DFT results

We ran r2SCAN on YInO3 in P63cm and found that its Wulff shape flatness is 1 and its average surface energy of the equilibrium crystal shape is 1.24 J/m². When FeVMoO7 in P-1 is calculated with HSE06, the mean atomic volume is 14.4 Å^3/atom. When it is measured, the volume is 14.30 Å³/atom (153 K, diffraction). We ran r2SCAN on a Nb10Ge6C(2-1-12) slab in P-31m, no. 162 and found that its γ_surf is 2.00 J/m². We ran r2SCAN, against HSE06's band edges on sodium replacing calcium in Ca2BaO3 in P-3m1, no. 164 and found that its trap depth of the deepest defect level, relative to the nearest band edge is 0.82 eV and its dopant acceptor level above the VBM is 0.82 eV. When a Zn5Te4Se(01-11) slab in P3m1, no. 156 is calculated with r2SCAN+rVV10 (remark: perhaps lowered by a distortion), the γ_surf is 0.47 J/m². When Ti4CaN6 in Cmcm, no. 63 is calculated with HSE06, the calculated band-gap energy is 1.09 eV. When Ti2Si3 in Pmmn, no. 59 is calculated with r2SCAN, the mean atomic volume is 14.4 Å^3/atom. We ran the study of a defect (r2SCAN, against HSE06's band edges) on phosphorus in an interstitial position in Ca4GeN4 in P21/c, no. 14 and found that its ΔEf of the defect at midgap under optimal growth conditions for its formation is 3.38 eV and its formation energy of the interstitial with the Fermi level at midgap, referenced to the pure element is 0.71 eV. When BeLiBO3 in P-1, no. 2 is calculated with HSE06, the calculated smallest direct gap is 8.37 eV. When Zr3HfO8 in I-42m, no. 121 is calculated with r2SCAN, the elongation of the equilibrium crystal habit is 1, the Wulff shape flatness is 1.19, the average surface energy of the equilibrium crystal shape is 1.36 J/m², the formation energy E_f of 5 nm NPs is -3.599 eV/atom and the sphericity of the equilibrium crystal shape is 0.92. When iron in an interstitial position in wurtzite indium phosphide in P63mc, no. 186 is calculated with r2SCAN+rVV10, the Fe binding energy (one added atom) is -2.53 eV, the volume change on inserting one Fe atom is 7.1 Å^3 and the difference in total cell magnetic moment (with minus without one interstitial Fe atom) is 2.01 μ_B. We ran r2SCAN on Gd2Os in I4/mmm and found that its calculated band-gap energy is 0.00 eV. We ran r2SCAN on the (110) surface of BaSnCl2F2 in P4mm and found that its ionization potential is 5.92 eV. We ran r2SCAN on Pd23FeSb12Te12 in R3, no. 146 and found that its bulk modulus B0 is 105 GPa. We ran r2SCAN on Sr4NaB3N6 in Im-3m, no. 229 and found that its mean atomic volume is 15.3 Å^3/atom. Experimentally, it has a volume of 15.48 Å³/atom (diffraction). When the (110) surface of Rb2PbO3 in Cmc21 is calculated with HSE06, as a correction to r2SCAN+rVV10, the HSE06 ionisation potential (IP) is 4.03 eV and the hybrid-functional (HSE06) electron affinity at the most stable facet is 1.24 eV. We ran r2SCAN+rVV10 on BaSb2O7B2 in P63/m, no. 176 and found that its ΔEf is -2.25 eV/atom. We ran r2SCAN+rVV10 on Al4CdP4Se in R3m, no. 160 and found that its bulk modulus B0 is 83 GPa. We ran r2SCAN on Li17IrTa18O36 in P-3m1 and found that its G-modulus is 84 GPa and its elastic modulus is 217 GPa. When the (011) surface of Gd2Ni2Zn in Immm is calculated with r2SCAN, the γ_surf is 1.22 J/m². When TaSb in P213, no. 198 is calculated with r2SCAN, the lowest antisite pair formation energy is 2.05 eV. When K3TeCl in P21/m, no. 11 is calculated with HSE06, the calculated smallest direct gap is 2.31 eV. When PtBa2Te in Fm-3m, no. 225 is calculated with r2SCAN, the volumetric mass density is 7.45 g/cm3, the energy above the convex hull of competing phases is 218 meV/atom and the cohesive energy of the solid is 4.30 eV/atom. When Ca2FeO4 in Cmce is calculated with r2SCAN+U, the volumetric mass density is 3.98 g/cm3, the energy above the convex hull of competing phases is 1 meV/atom and the DOS(EF) is 0.09 per eV per atom. We ran PBEsol on rock-salt TiN in Fm-3m and found that its magnetic moment per atom is 0.00 μB/atom. We ran r2SCAN on Ta32HgCa7O88 in P312, no. 149 and found that its magnetic moment per atom is 0.00 μB/atom. When a FeMgCaNaSi4O12(100) slab in C2, no. 5 is calculated with r2SCAN+U, the γ_surf is 1.58 J/m². When SbB15Se16 in Cm, no. 8 is calculated with r2SCAN+D4, the total (electronic + ionic) dielectric constant is 8.8. We ran r2SCAN on a Ni2Co2MgY(011) slab in Imm2, no. 44 and found that its γ_surf is 1.74 J/m². When Pt15CuSe16 in Fmmm, no. 69 is calculated with r2SCAN, the G-modulus is 24 GPa and the elastic modulus is 67 GPa. When YAgS2 in R3m is calculated with r2SCAN+rVV10, the mean atomic volume is 23.4 Å^3/atom. We ran r2SCAN+rVV10, averaged at 300 K on ZnMgSi2P4 in I-4, no. 82 and found that its avg. mh* is 0.53 m₀.